Calculated properties

compound	symmetry	case	method	remark	result	experimental value
alpha-cristobalite SiO2	P41212	+3.38% shear strain between [110] and [001]	PBEsol	-	calculated E_gap 5.51 eV	unstrained SiO2 (amorphous, fused silica): band gap 9.0 eV (298 K)
K₂Zn₆O₇	P4₂/mnm, no. 136	(001) biaxial strain, ε = -0.8%	r2SCAN	-	lattice strain perpendicular to the (001) planes 0.885 %	-
Fe₅Mn	P3̄m1, no. 164	-	PBE	-	calculated E_gap 0.00 eV	-
cubic CdSe	F4̄3m, no. 216	-	TPSS	-	GH 14.76 GPa; isotropic Young's modulus in the Voigt–Reuss–Hill (VRH) scheme 40.76 GPa; C11 68.29 GPa; C12 51.52 GPa; C44 21.54 GPa	CdSe (F-43m): Young's modulus 53 GPa (film, on GaSb (211)B substrate, nanoindentation); CdSe (P63mc): shear modulus 15.3 GPa
Ti₃Co₃GeSi₂	P6̄2m, no. 189	3 GPa	PBEsol	-	D(E) averaged from about 0.2 eV below to about 0.2 eV above EF 0.733 states/eV per atom	-
Ta₄VCN₄	Cm, no. 8	-	PET-MAD-S 1.6 (machine-learned potential)	without LO-TO splitting	highest phonon wavenumber at q = 0 (without LO–TO splitting) 745 cm-1	-
Ge₃Si₅C₅Sn₃	P3m1, no. 156	-1% [11̄00] uniaxial strain	rev-vdW-DF2	-	D(E) averaged from about 0.4 eV below to about 0.4 eV above EF 0.167 states/eV per atom; E_strain 0.540 meV/atom; uniaxial normal stress (compression negative) -1.295 GPa	-
Fe2RuPt	P4/mmm	at 2 GPa	PBEsol	-	lattice parameter a 3.063 Å; c 5.451 Å; density ρ 13.24 g/cm^3; mean NN distance 2.544 Å; Fe-site bond length averaged over the 14 nearest neighbours 2.727 Å	-
Ir₂PtPdSi₄	Pm, no. 6	-	PET-MAD-S 1.6 (machine-learned potential)	-	frequency of the lowest Γ-point optical mode (negative values denote imaginary frequencies) 73.69 cm-1	-
Mn₃Si	Pm3̄m, no. 221	-	PBEsol	-	calculated E_gap 0.00 eV	Mn3Si (Fm-3m): band gap 0 eV (a metal, no gap)
Pb₂HfTiO₆	Fm3̄m, no. 225	biaxially strained by -2.25% in the (001) plane, cell otherwise fixed	PBEsol	-	half-trace of the in-plane stress tensor (compression negative) -11.44 GPa	-
CdSnTe₂	Cmmm, no. 65	-	PBE	-	lattice parameter a 6.246 Å; cell parameter along the b axis 18.69 Å; c 6.246 Å; density ρ 6.646 g/cm^3; mean NN distance 3.082 Å; shortest Cd–neighbor distance in the first coordination shell 3.038 Å	-
TbHf₃FeZn₁₁	P4mm, no. 99	-	PBE	-	lattice parameter a 4.090 Å; c 16.27 Å	-
VAsF	Cmmm, no. 65	-	HSE03	-	magnetization M 0.00 μB per atom	-
A15 V₃Pt	-	+2% [001] uniaxial strain	PBE	-	density ρ 10.27 g/cm^3; mean NN distance 2.472 Å; shortest V–neighbor distance in the first coordination shell 2.376 Å; maximum first-shell bond length around vanadium 2.988 Å; strain averaged over the two transverse directions -0.457 %	-
BaTiO₃	Pm3̄m, no. 221	-	GW (G0W0@PBEsol)	-	calculated minimum direct band gap 3.365 eV	band gap 3.41 eV (thermal gap from high-temperature equilibrium conductivity (above 600 C), conductivity minimum vs PO2)
In₂AlGaN₄	P3m1, no. 156	-1.6% [112̄0] uniaxial strain	PBE0@PBE	-	calculated minimum direct band gap 2.306 eV	-
vacancy-ordered double perovskite Cs₂SnCl₆	-	-	PBE	-	frequency of the lowest Γ-point optical mode (negative values denote imaginary frequencies) 37.09 cm-1; average high-frequency dielectric constant 2.696; directionally averaged long-wavelength refractive index 1.642; extraordinary minus ordinary refractive index 0.000	refractive index 1.672 (cubic, at 589 nm)
PbSi3C3Sn	P3m1	+1.6% biaxial strain in the (0001) plane	r²SCAN+rVV10	-	calculated E_gap 0.00 eV	-
Zn₄SSeTe₂	R3m, no. 160	-	PBEsol	-	calculated minimum direct band gap 0.381 eV	-
Mg₂CdZnO₄	Pm, no. 6	(001) biaxial strain, ε = +1%	PBEsol	-	lattice parameter a 5.380 Å; cell parameter along the b axis 3.358 Å; c 5.754 Å; density ρ 4.640 g/cm^3; mean NN distance 1.998 Å; shortest Mg–neighbor distance in the first coordination shell 1.936 Å	-
ordered Ge₁.₅Si₁.₅N₄	Pm, no. 6	(001) biaxial strain, ε = -0.75%	PBEsol	doubtful	direction-averaged hole mass mh (harmonic mean) 1.430 m_e	-
ordered In₀.₄Ga₀.₆N	R3m, no. 160	(0001) biaxial strain, ε = -1.2%	SevenNet-0+D3(BJ) (machine-learned potential)	-	E_strain 3.723 meV/atom; half-trace of the in-plane stress tensor (compression negative) -3.845 GPa	-
Mo2S3Se	P3m1	-	PBE+D3(BJ)	-	density ρ 5.694 g/cm^3; mean NN distance 2.421 Å; lattice parameter a 3.179 Å; c 12.23 Å; Mo-site bond length averaged over the 6 nearest neighbours 2.432 Å	-
1T-HfSe₂	-	(0001) biaxial strain, ε = +1%	vdW-DF2	-	direction-averaged hole mass mh (harmonic mean) 0.634 m_e; E_strain 2.116 meV/atom; half-trace of the in-plane stress tensor (compression negative) 1.191 GPa	-
MnCdSeTe	P3m1, no. 156	-	PBE	-	magnetization M 1.22 μB per atom	-
Hf2WC3	I4/mmm	-	r²SCAN+SOC	-	D(E) averaged from about 0.2 eV below to about 0.2 eV above EF 0.339 states/eV per atom	-
Cs₂CuAsBr₆	P4/mmm, no. 123	6 GPa	PBEsol	doubtful	D(E) averaged from about 0.2 eV below to about 0.2 eV above EF 0.156 states/eV per atom	-
Ba₂SbVO₆	Fm3̄m, no. 225	-	PBEsol	-	formation enthalpy -2.39 eV/atom	-
Ni₂Zn₂PAs	P4mm, no. 99	-	PBEsol	-	density ρ 7.485 g/cm^3; mean NN distance 2.350 Å; lattice parameter a 3.430 Å; c 6.674 Å; P-site bond length averaged over the 5 nearest neighbours 2.453 Å	-
CuCoSeTe	-	2D sheet, lattice fixed to that of FeCoSeTe	PW91	-	magnetization M 0.61 μB per atom	-
distorted 1T-NbTe₂	-	(001) biaxial strain, ε = +1.6%	r²SCAN+rVV10	-	D(E) averaged from about 0.2 eV below to about 0.2 eV above EF 0.400 states/eV per atom	-